## CoCu$_2$O$_5$Si in C2/m, No. 12
r2SCAN+U results
volume: 11.4 Å³ per atom

## rubidium molybdenum chloride (Rb$_3$Mo$_2$Cl$_9$) in P$\bar{3}$m1, No. 164
r2SCAN+U results
energy of formation: -1.73 eV per atom

## ClCoO$_3$Sr$_2$ in P4/nmm, No. 129
PBE results
volume: 16.1 Å³ per atom
measured: volume = 15.22 Å³/atom (diffraction)

## rubidium actinium bromide (Rb$_3$AcBr$_6$) in P2$_1$/c, No. 14
r2SCAN+rVV10 results
energy of formation: -2.12 eV per atom

## scandium chromite (ScCrO$_3$) in R3c, No. 161
PBE results
energy of formation: -2.71 eV per atom

## Ba2PbPoO6 in C2/m
HSE06 results
energy of formation: -1.73 eV per atom

## ScFeSi in Pnma
r2SCAN results
shear modulus: 73 GPa
Young's modulus: 179 GPa

## Ba$_3$Br$_2$O$_5$Tl$_2$ in I4/mmm, No. 139
r2SCAN results
energy of formation: -1.97 eV per atom

## potassium titanium phosphide (K$_2$TiP$_2$) in Ibam, No. 72
HSEsol results
theoretical band gap: 1.03 eV

## AlBe$_4$C$_2$N in P$\bar{3}$m1, No. 164
r2SCAN results
density: 2.76 g/cm³
energy above competing phases: 359 meV/atom
cohesive energy: 5.12 eV/atom

## Li$_2$CaBi intermetallic in Fm$\bar{3}$m, No. 225
r2SCAN results
volume: 23.4 Å³ per atom

## K$_2$O$_5$SiZr in P4/nmm, No. 129
r2SCAN results
volume: 15.1 Å³ per atom

## tetragonal Heusler FeRh$_2$Sn
r2SCAN results
net moment: 1.03 μB per atom
measured: saturation moment per atom = 0.925 μB

## Cs2Li2HfTe4 in C222, gap: HSE06, wavelength: 589, thickness: 500
r2SCAN+rVV10 with independent particles and HSE06's gap, where absorption reaches 1 per μm results
remark: by direct transitions alone, 0.59 eV above the indirect gap
photon energy at which absorption reaches 1 per μm: 3.09 eV

## RbLaMg7As6 in R3
r2SCAN results
density: 3.83 g/cm³
energy above competing phases: 47 meV/atom
cohesive energy: 3.16 eV/atom

## yttrium iron cobalt antimonide (Y$_6$Fe$_9$Co$_4$Sb) in I4/mcm, No. 140
r2SCAN results
volume: 18.0 Å³ per atom

## cesium gold phosphide (CsAu$_2$P) in P4/nmm, No. 129
r2SCAN+rVV10 results
density: 8.15 g/cm³
energy above competing phases: 11 meV/atom
cohesive energy: 3.42 eV/atom

## cesium gold arsenide (CsAu$_2$As) in I4$_1$/amd, No. 141
r2SCAN results
volume: 39.6 Å³ per atom

## magnesium vanadium boride (MgV$_2$B$_6$) in P6/mmm, No. 191
r2SCAN results
net moment: 0.00 μB per atom

## BaNbO(IO3)5 in Cc
r2SCAN+rVV10 results
theoretical band gap: 3.29 eV
measured: band gap = 3.64 eV

## K2PtAt6 in I4/mmm
r2SCAN+rVV10 results
density: 7.01 g/cm³
energy above competing phases: 28 meV/atom
states at Fermi level: 0.13 per eV per atom

## iron(III) selenide (Fe$_2$Se$_3$) in C2/m, No. 12
PBE results
net moment: 0.00 μB per atom

## Mg3Nb6O11 in P-3m1
DD-r2SCANH with spin-orbit coupling results
excess of the least direct gap over the band gap by DD-r2SCANH: 0.50 eV

## YPd2Sb in Fm-3m
r2SCAN results
energy of formation: -0.89 eV per atom

## rubidium molybdenum ruthenium arsenide (Rb$_2$MoRu$_3$As$_4$) in C222, No. 21
r2SCAN results
largest atomic moment: 0.65 μB
magnetisation: 0.08 T
size of the spin polarisation at Fermi level: 5 %
lead of parallel spins over the best other order: 1 meV per magnetic atom

## Na2MgSb2 in P4/mbm
r2SCAN results
density: 3.72 g/cm³
energy above competing phases: 116 meV/atom
cohesive energy: 2.25 eV/atom
states at Fermi level: 0.09 per eV per atom

## AsFeNiO$_5$ in P$\bar{1}$, No. 2
r2SCAN+U results
volume: 11.0 Å³ per atom

## ClEuO$_2$Pb in Cmcm, No. 63
r2SCAN+rVV10 results
density: 7.60 g/cm³
energy above competing phases: 62 meV/atom
cohesive energy: 4.77 eV/atom
states at Fermi level: 0.27 per eV per atom

## iron(II) titanate (FeTiO$_3$) in P4$_2$/nmc, No. 137
r2SCAN+U results
volume: 10.2 Å³ per atom
measured: FeTiO3 (R-3): volume = 10.53 Å³/atom (diffraction)

## LiAuS2 in P-1
r2SCAN results
energy of formation: -0.54 eV per atom

## sodium osmium oxide (NaOsO$_3$) in Im$\bar{3}$, No. 204
r2SCAN results
density: 7.92 g/cm³
energy above competing phases: 19 meV/atom
cohesive energy: 4.97 eV/atom

## Co$_2$Li$_2$O$_{12}$S$_3$ in P1, No. 1
r2SCAN+U results
largest atomic moment: 2.55 μB
magnetisation: 0.00 T
lead of parallel spins over the best other order: -1 meV per magnetic atom